CaGa2O4 [Pna21] by RPBE -> high-frequency dielectric constant 3.48
NiO [Fm-3m] by PBE+D3 (remark: D3 may have made this false) -> high-frequency dielectric constant 17.1 [measured: electronic permittivity = 5.4]
layered perovskite neodymium dititanate by HSE06 -> high-frequency dielectric constant 4.66
rock-salt sodium fluoride by r2SCAN -> high-frequency dielectric constant 1.81 [measured: electronic permittivity = 1.74]
rock-salt quicklime [Fm3̄m], r²SCAN-relaxed geometry by r2SCAN with independent particles and G0W0's gap -> high-frequency dielectric constant 3.09 [measured: electronic permittivity = 3.28 (square of refractive index)]
Y₃Fe₅O₁₂ (YIG) [Ia3̄d] by RPBE -> high-frequency dielectric constant 8.44 [measured: electronic permittivity = 5 (garnet, approximate value)]
scheelite-type BaWO4 [I41/a] by PBE -> high-frequency dielectric constant 3.37
DyFeO₃ orthoferrite by HSE06+D3 -> high-frequency dielectric constant 4.99
tetragonal ADA (ADA), using the r2SCAN-rVV10 relaxed structure by r2SCAN -> high-frequency dielectric constant 2.50
α-dibismuth trimolybdenum dodecaoxide by r2SCANh -> high-frequency dielectric constant 4.73
chalcopyrite cadmium tin phosphide [I4̄2d] by r2SCANh -> high-frequency dielectric constant 9.80 [measured: electronic permittivity = 10 (chalcopyrite, 300 K, unpolarized, infrared)]
orthorhombic cesium lead tribromide by revPBE -> high-frequency dielectric constant 4.00
CdSb (cadmium antimonide) [Pbca] by r2SCAN+D3 -> high-frequency dielectric constant 20.3
Sr₅Nb₄O₁₅ [P3̄c1] by revPBE+D3 -> high-frequency dielectric constant 4.83
rock-salt sodium bromide by HSE06+D3 -> high-frequency dielectric constant 2.78 [measured: electronic permittivity = 2.6]
rock-salt AgCl [Fm-3m], on the r2SCAN+D4 structure by r2SCAN -> high-frequency dielectric constant 4.57 [measured: electronic permittivity = 4 (table mostly at 300 K)]